crystal  symmetry  case  method  result  experimental value
Cd₄Mg₈S₁₆SnZn₃  I4̄m2  -  r2SCANh  volume 23 Å3/atom  -
KCr3S5  C2/m  -  r2SCAN+rVV10  largest local moment 2.74 μB; saturation magnetisation μ_0M_s 0.00 T; min(E_non-FM) − E_FM -20 meV per magnetic atom  -
La5MgIn3  P63/mcm  -  r²SCAN  formation energy from the elements -0.5 eV atom⁻¹  -
indium tungsten oxide (InWO₄)  Cmmm  -  r2SCAN+U  calculated minimum direct band gap 2.20 eV  -
lithium lanthanum sulfide (LiLa₂S₃)  Pnma  -  r²SCAN  volume 22 Å3/atom  -
Ba-Ni compound BaNi  R3̄m  (0001)-oriented surface  r2SCAN+rVV10  workfunction 2.8 eV  -
calcium zinc nitride (Ca₂ZnN₂)  I4/mmm  -  HSEsol  calculated minimum direct band gap 1.99 eV; ρ 3.69 g/cc; E_hull (compound itself excluded from the hull) -85 meV/atom  smallest direct gap 1.9 eV (crystalline Ca2ZnN2, powder)
Er2RhGa3  Cm  -  r2SCAN+rVV10  volume 19 Å3/atom  -
Cu2Zn  P-3m1  -  rev-vdW-DF2  net magnetization 0.0 Bohr magnetons per atom  -
molybdenum manganese boride (Mo₃MnB₄)  Pmm2  -  r²SCAN  largest local moment 2.64 μB; saturation magnetisation μ_0M_s 0.40 T; unsigned degree of spin polarisation at E_F 5 %; min(E_non-FM) − E_FM 9 meV per magnetic atom  -
sodium copper aluminum phosphide (Na₂CuAlP₂)  Ibam  -  r2SCAN+rVV10  ρ 3.09 g/cc; E_hull (compound itself excluded from the hull) -24 meV/atom; atomization energy per atom 3.44 eV atom⁻¹  -
RbSbTe₂  R3̄m  (101̄4)-oriented surface  r2SCAN+rVV10  surface energy γ 0.2 J/m2  -
ThCu2Ge2  I4/mmm  -  r²SCAN  ρ 9.56 g/cc; E_hull (compound itself excluded from the hull) -48 meV/atom; atomization energy per atom 4.81 eV atom⁻¹; density of states at the Fermi energy 0.30 per eV per atom  -
tungsten silicide (W₂Si)  I4/mcm  -  r²SCAN  shear modulus of elasticity 147 GPa; Young's modulus of elasticity 378 GPa  -
Ba₄Cl₅Sb  Immm  (011)-oriented surface  r²SCAN  surface energy γ 0.2 J/m2  -
Fe-Zn compound Fe₄Zn₅  I4/mmm  (110)-oriented surface  r²SCAN  surface energy γ 1.5 J/m2  -